DFT results

γ-AlTi (#123) by BEEF-vdW -> energy of formation -0.4 eV per atom [observed: formation enthalpy = -72.7 kJ/mol, or -0.377 eV per atom]
Ga2PtPdLa2N2 (#115), superlattice with 1/1 periodicity by r²SCAN -> energy of formation -1.1 eV per atom